monoclinic In2O2(TeO3) (P2_1/c), (110) facet by DFT-r2SCAN => surface energy γ 0.84 J m⁻²
tetragonal ordered CdTe0.5Se0.5 (P-4m2) by DFT-r2SCAN => mean atomic volume 31.9 A^3/atom
hexagonal Zr5CuPb3 (P6_3/mcm) by r2SCAN+rVV10 => net magnetic moment μ 0.00 μ_B/atom
orthorhombic Ba2Fe6O11 (Pnnm) by DFT-r2SCAN => net magnetic moment μ 0.00 μ_B/atom
orthorhombic ZnAlPSe (Pmn2_1) by a fit to the RPA's screening (on r2SCAN's bands) => inverse range of the dielectric screening 1.22 Å⁻¹
orthorhombic ZnSiAsP(110) slab (I2_12_12_1) by HSE06, as a correction to r2SCAN+rVV10 => HSE06 ionisation potential (IP) 5.64 eV, electron affinity (EA) from the HSE06 hybrid functional 3.85 eV
orthorhombic Ti3SnC(130) slab (Cmcm) by DFT-r2SCAN => surface energy γ 1.78 J m⁻²
Cu7MnCr8O32 (P-1) by r2SCANh => net magnetic moment μ 0.21 μ_B/atom
TaNb4Sb4 (I4/m) by DFT-r2SCAN => ΔHf -0.35 eV per atom
Cr2MoO6 (P42/mnm) by DFT-r2SCAN => rigidity modulus 109 GPa, modulus of elasticity 282 GPa
pyrochlore Er2Hf2O7 by DFT-HSE06 => ΔHf -3.67 eV per atom
orthorhombic Pt2Cu5Ge (Pbam), neutral vacant copper site (VCu) by DFT-r2SCAN => vacancy-induced change in total magnetic moment 0.00 μB
tetragonal LaMg6Ga2(111) slab (P4/mmm) by DFT-r2SCAN => surface energy γ 0.93 J m⁻²
cubic AlSi28C3 (I-43m) by B3LYP => calculated bandgap energy 0.00 eV
tetragonal Hf2N(111) slab (P4_2/mnm) by RPBE => DFT-RPBE adsorption energy E_ads of H -1.107 eV
orthorhombic Ni2GaS3(001) slab (Pnma) by DFT-r2SCAN => surface energy γ 0.61 J m⁻²
hexagonal Ta2FeAl3(10-11) slab (P6_3/mmc) by DFT-r2SCAN => work function Φ 4.29 eV
monoclinic Ba2Ca(BO3)2 (C2/m) by DFT-r2SCAN => ΔHf -3.10 eV per atom
HgCdTe2 (I-42d), (110) surface by DFT-r2SCAN => ionization potential 5.29 eV
alacranite (As8S9) (P2/c), start: r²SCAN by GW (G₀W₀@r2SCAN) => calculated bandgap energy 2.84 eV
cubic Zr2MoPd (Fm-3m) by r2SCAN+rVV10 => bulk modulus 164 GPa
orthorhombic DyRhZn(102) slab (Pnma), slab: large by DFT-r2SCAN => E_ads(S) from r2SCAN -3.205 eV
tetragonal SnBi (I-4m2) by RPBE (remark: on (100)) => RPBE electric double-layer capacitance 15.4 μF/cm², PZC (RPBE) -0.73 V
Ti3Se4 (C2/m), (101) surface by DFT-r2SCAN => work function Φ 4.39 eV
HgCo(SeCN)4 (I-4) by r2SCAN+rVV10 => mean atomic volume 20.3 A^3/atom; vs measured: volume 21.00 Å³/atom (213 K, diffraction)
wolframite InTaO4 (P2/c), interstitial Na by r2SCAN, against HSE06's band edges => donor level below the CBM 0.59 eV, distance of the deepest charge transition level from the closer band edge 0.59 eV
tetragonal Ti2Ta3Mo4 (I4/mmm) by DFT-r2SCAN => mean surface energy of the equilibrium morphology 2.55 J m⁻², flatness of the equilibrium crystal habit 1.02, elongation of the Wulff polyhedron 1, sphericity of the Wulff shape 0.95, 5 nm particle formation energy 0.237 eV per atom
tetragonal Ga2GeSe (I-42d) by DFT-r2SCAN => crystallographic density Dx 5.09 g/cm³, formation energy with respect to competing phases -6 meV/atom, cohesive energy of the solid 3.37 eV per atom
trigonal TiTa2C3 (P-3m1) by DFT-r2SCAN => net magnetic moment μ 0.00 μ_B/atom
rhombohedral Sr24Nb15SbO64 (R3m) by DFT-r2SCAN => mean atomic volume 15.7 A^3/atom
hexagonal Sr3AsP2(10-12) slab (P-62m) by DFT-r2SCAN (remark: may be polar) => surface energy γ 0.79 J m⁻²
Ba5Sb2O2 (Cc) by DFT-r2SCAN => net magnetic moment μ 0.00 μ_B/atom